Calculated properties

| Formula | Space group | Case | experiment | Functional | Remark | Result |
|---|---|---|---|---|---|---|
| Rb$_7$LiO$_4$ | P-43m, No. 215 | - | - | DFT (r2SCAN) | - | electron effective mass m* 0.38 m0 |
| delafossite CuAlO$_2$ | R-3m, No. 166 | +2% uniaxial strain along [0001] | unstrained CuAlO2 (delafossite, R-3m): thermal conductivity = 3.5 W/(m K) (298 K), thermal conductivity = 3.5 W/(m K) (298 K, bulk material) | PET-OMat-S (machine-learned potential) | - | average κ$_L$ at 300 K 46.05 W/m-K; lattice thermal conductivity κ$_⊥$ (normal to c) at 300 K 41.15 W/m-K; c-axis lattice thermal conductivity at 300 K 55.85 W/m-K; mean phonon thermal conductivity κ$_{ph}$ at 300 K, excluding phonon-isotope scattering 46.59 W/m-K |
| hexagonal FeGe | P6/mmm | - | - | RPA@PBEsol | doubtful: it includes the strain energy of another functional's geometry | heat of formation -0.07 eV atom⁻¹ |
| S | Cmcm | - | - | vdW-DF3-opt1 | - | lowest zone-center optical phonon frequency (negative if imaginary) 65.20 cm⁻¹ |
| Y$_2$SeS | R3m, No. 160 | - | - | DFT (LDA) | - | volume 21.2 Å^3/atom |
| HfZr$_5$As$_8$ | I-4, No. 82 | - | - | DFT-PBEsol | - | v$_L$ (polycrystal) 5.315 km s⁻¹; transverse wave speed c$_T$ in a polycrystalline solid 2.996 km s⁻¹; Debye temperature from elastic constants 373.6 K |
| BaZnAsF | P4/nmm | - | - | hybrid DFT (HSE06) | - | calculated minimum vertical band gap 1.019 eV |
| PdAuIn$_4$ | P4/mmm, No. 123 | - | - | PET-OMat-S (machine-learned potential) | - | elastic stiffness coefficient c$_{44}$ 28.30 GPa; Voigt-Reuss-Hill Poisson ratio ν$_{VRH}$ 0.306; v$_L$ (polycrystal) 3.164 km s⁻¹; transverse wave speed c$_T$ in a polycrystalline solid 1.673 km s⁻¹; Debye temperature from elastic constants 194.2 K |
| Al$_2$CO | R-3m, No. 166 | - | - | DFT-PBEsol | - | lowest zone-center optical phonon frequency (negative if imaginary) 146.4 cm⁻¹ |
| BaCu | R-3m | - | - | vdW-DF2 | - | calculated bandgap 0.00 eV |
| TiO$_2$-II | - | -1% biaxial strain in the (001) plane | - | Buckingham (force field) | - | elastic strain energy 2.570 meV per atom; ⟨σ$_∥$⟩ (tension positive) -4.204 GPa |
| BeZnS$_2$ | R3m, No. 160 | - | - | DFT-PBEsol | - | volume 16.6 Å^3/atom |
| Sn2In2STe4 | P-3m1 | - | - | r2SCAN+rVV10 | - | volume 30.0 Å^3/atom |
| Ca$_2$Cu$_3$Sb | R-3m, No. 166 | on the lattice of Ca2Pd3Sb | - | HISS+SOC | - | density of states within about 0.2 eV of the Fermi energy 0.388 states/eV per atom |
| AgZnHgI$_5$ | P1, No. 1 | - | - | MACE-MPA-0+D3(BJ) (machine-learned potential) | - | transverse wave speed c$_T$ in a polycrystalline solid 0.959 km s⁻¹; Debye temperature from elastic constants 94.61 K |
| TaNbWMo | I4/mmm, No. 139 | -1.5% biaxial strain in the (001) plane | - | MACE-MPA-0 (machine-learned potential) | - | volume 16.7 Å^3/atom |
| Sr$_2$InO$_3$H | I4mm, No. 107 | - | - | DFT (LDA) | - | electron effective mass m* 0.51 m0 |
| ZnPSeS$_2$ | C2/m, No. 12 | - | - | HSE06+D3 | - | lattice constant a 6.109 Å; lattice parameter b 10.39 Å; unit-cell parameter c 7.020 Å; calculated density 3.726 g/cc; average nearest-neighbour interatomic distance 2.158 Å; lattice angle β of the conventional cell 106.6 ° |
| Nb$_2$Mn$_3$Ge | R-3m, No. 166 | - | - | DFT (r2SCAN) | - | lowest zone-center optical phonon frequency (negative if imaginary) 119.0 cm⁻¹ |
| NiAs-type ScTe | - | -2% uniaxial strain along [1-100] | - | DFT (r2SCAN) | - | lowest zone-center optical phonon frequency (negative if imaginary) 119.2 cm⁻¹ |
| KNaCu$_2$TeSe | C2/m, No. 12 | - | - | PET-OMAD-S+D3(BJ) (machine-learned potential) | - | isotropic shear modulus μ (Hill approximation) 27.95 GPa; Young's modulus E in the Hill approximation 68.82 GPa; Γ-point frequency of the computational cell's topmost phonon branch 231.2 cm⁻¹; excess enthalpy over a mechanical mixture of P-3m1 KNaCu$_2$Te$_2$ and P-3m1 KNaCu$_2$Se$_2$ 9.465 meV per atom; Voigt-Reuss-Hill Poisson ratio ν$_{VRH}$ 0.231; v$_L$ (polycrystal) 3.979 km s⁻¹ |
| Sc2CuRu | P4/mmm | - | - | DFT (LDA) | - | density of states within about 0.4 eV of the Fermi energy 0.534 states/eV per atom; excess enthalpy over a mechanical mixture of Pm-3m ScRu and Pm-3m ScCu -49.32 meV per atom |
| cubic Laves phase TaCr$_2$ | - | -1% uniaxial strain along [111] | - | PET-OMAD-S (machine-learned potential) | - | lowest zone-center optical phonon frequency (negative if imaginary) 142.9 cm⁻¹ |
| Ta2NbN3 | P63/mmc | - | - | DFT (LDA) | - | calculated bandgap 0.00 eV |
| Cd$_4$Zn$_2$Se$_3$STe$_2$ | C2, No. 5 | - | - | hybrid DFT (HSE06) | - | calculated density 5.398 g/cc; average nearest-neighbour interatomic distance 2.571 Å; lattice constant a 6.086 Å; lattice parameter b 18.35 Å; unit-cell parameter c 6.086 Å; lattice angle β of the conventional cell 90.61 ° |
| LaIr$_2$B$_2$N | I4/mmm, No. 139 | - | - | HSE03 | - | lowest zone-center optical phonon frequency (negative if imaginary) 104.2 cm⁻¹ |
| B1 CdS | - | -1% biaxial strain in the (110) plane | CdS (F-43m): highest zone-centre phonon = 246 cm⁻¹ (film, 4.1 nm, 100 K, in situ resonant Raman) | DFT-PBEsol | without LO-TO splitting | highest Γ-point phonon frequency 165 cm⁻¹ |
| monoclinic Cs2RbInF4 | #10 | - | - | DFT-PBEsol | - | electron effective mass m* 0.60 m0 |
| HgPb$_3$S$_4$ | P-43m, No. 215 | - | - | PET-OMAD-S (machine-learned potential) | - | volume 32.2 Å^3/atom |
| CsRbPb$_2$I$_6$ | Pmn2$_1$, No. 31 | - | - | DFT-PBEsol | - | bulk modulus B 13 GPa |
| Rh2In3 | P-3m1 | - | - | vdW-DF-cx | - | lowest zone-center optical phonon frequency (negative if imaginary) 101.9 cm⁻¹ |
| WN2 | Fd-3m | - | - | PET-OMAD-S (machine-learned potential) | without LO-TO splitting | highest Γ-point phonon frequency 1205 cm⁻¹ |